When layered hexagonal (held flat) GaN with Zn on 4.17% of the cation sites and Nb on 2.08% of the cation sites (stress-free, one quasi-random Ga45Zn2NbN48 cell) is calculated with r2SCAN+rVV10 (remark: not checked against measurements), the lattice constant a is 3.308 Å and the lattice constant c is 4.719 Å.
We ran PBEsol on magnesium- and zirconium-codoped wurtzite GaN, with 16.7% and 16.7% of cation sites occupied, respectively ((0001) film at 0% biaxial strain, one quasi-random Ga32Mg8Zr8N48 cell) (remark: not checked against measurements) and found that its lattice constant a is 3.290 Å and its lattice constant c is 5.216 Å.
We ran RPBE on ThCr2Si2-type Ir2YSi2 and found that its lattice constant a is 4.1005 Å and its lattice constant c is 10.0376 Å. Experimentally, it has a = 4.048 Å (ThCr2Si2-type (low-temperature polymorph), 300 K, powder XRD).
We ran r2SCAN+rVV10 on rutile TiO2 with 1 Al for Ti and 1 V for Ti in 16 formula units (lowest arrangement found, stress-free, space group Cm, the ideal rutile cell's axes a ≤ b) (remark: not checked against measurements) and found that its lattice constant a is 4.575 Å, its lattice constant b is 4.575 Å, its lattice constant c is 2.939 Å, its volume per formula unit is 30.76 Å³ and its largest deviation of a cell angle from 90° is 0.4 degrees.
We ran r2SCAN+rVV10 on wurtzite-type AlN containing Hf at 6.25% of cation sites and charge-balancing cation vacancies at 2.08% of cation sites ((0001) film at -3% biaxial strain, one quasi-random Al44Hf3N48 cell) (remark: not checked against measurements) and found that its lattice constant a is 3.044 Å and its lattice constant c is 5.088 Å.
When rock salt Al0.67Sc0.33N with Be on 8.33% of the cation sites and O on 8.33% of the anion sites (stress-free, one quasi-random Al28Sc16Be4N44O4 cell) is calculated with PBEsol (remark: not checked against measurements), the lattice constant a is 4.207 Å.
We ran r2SCAN+rVV10 on wurtzite Al0.75Sc0.25N with Be on 12.5% of the cation sites and compensating vacancies on 4.17% of the N sites (stress-free, one quasi-random Al30Sc12Be6N46 cell) (remark: not checked against measurements) and found that its lattice constant a is 3.203 Å and its lattice constant c is 4.961 Å.
We ran PBEsol on h-BN-like GaN with 33.3% Sc substitution on the cation sublattice, layers constrained to be planar (clamped to the wurtzite phase's (0001) plane at -2% biaxial strain, one quasi-random Ga32Sc16N48 cell) (remark: not checked against measurements) and found that its lattice constant a is 3.233 Å and its lattice constant c is 5.040 Å.